Calculated properties

MnFe2Ni5 (C222), +3% biaxial strain in the (001) plane by MEAM (force field) => volume 11.9 Å³/atom
AlGaAsSb (R3m), under biaxial strain of +1.6% in the (0001) plane by PET-OMat-S (machine-learned potential) => volume 27.7 Å³/atom
EuSrVO4 (I4mm), +1% uniaxial strain along [100] by PET-OMat-S (machine-learned potential) => volume 13.6 Å³/atom
silicon(IV) oxide (C2/c) by GGA-PBEsol => volume 15.1 Å³/atom [measured: volume 17.22 Å³/atom (diffraction)]
hafnium zirconium molybdenum nitride Hf₂ZrMoN₄ (P2/m) by GGA-PBEsol => volume 11.1 Å³/atom
alpha-ThSi2-type strontium disilicide by GGA-PBEsol => volume 22.1 Å³/atom [measured: volume 22.63 Å³/atom (diffraction)]
wurtzite tin monocarbide by PET-OMat-S (machine-learned potential) => volume 16.4 Å³/atom
Hf₂Ge₂PI (P4mm) by GGA-PBE => volume 20.7 Å³/atom
PdNiCu2Sn4 (P-3m1) by vdW-DF-C09 => volume 18.6 Å³/atom
Co4NiSi10 (Immm), at 8 GPa by r²SCAN => volume 12.1 Å³/atom
cadmium zinc oxide CdZnO₂ (P4̄m2), under uniaxial strain of -1.5% in the [100] direction by GGA-PBEsol => volume 13.8 Å³/atom
La-Mn-Ag compound LaMn₂Ag₃ (P6/mmm) by GGA-PBE => volume 21.0 Å³/atom
Au-Ag-Sn compound Au₂AgSn (P6̄m2) by LDA => volume 20.6 Å³/atom
Ni4GeSi (Pmc21) by SevenNet-l3i5 (machine-learned potential) => volume 11.4 Å³/atom
WTeO₆ (P4/mmm), external pressure of 10 GPa by SevenNet-0 (machine-learned potential) => volume 13.5 Å³/atom
Ga₂InN₂As (P3m1) by GGA-PBEsol => volume 16.2 Å³/atom
Ru-Al compound RuAl₂ (I4/mmm) by SevenNet-0 (machine-learned potential) => volume 14.1 Å³/atom
Pb2SbTaO6 (P4/mmm) by MACE-MPA-0 (machine-learned potential) => volume 14.8 Å³/atom
zinc molybdenum nitride Zn₃MoN₄ (Pm) by r²SCAN => volume 12.4 Å³/atom [measured: Zn3MoN4 (Pmn21): volume 12.33 Å³/atom (295 K, diffraction)]
Ag3LiS2 (Ibam), -1.5% uniaxial strain along [100] by CHGNet 0.3.0 (machine-learned potential) => volume 21.6 Å³/atom
CaCO3 (Pnma), +2% uniaxial strain along [001] by GGA-PBE => volume 13.0 Å³/atom [measured: unstrained CaCO3 (Pnma): volume 11.35 Å³/atom (diffraction)]
Sn₃SiGe₄ (P3m1) by GGA-PBEsol => volume 26.7 Å³/atom
cadmium mercury sulfide CdHg₅S₆ (P1) by r²SCAN => volume 24.6 Å³/atom
rubidium copper sulfide RbCu₄S₃ (P4/mmm) by PET-OMat-S (machine-learned potential) => volume 18.3 Å³/atom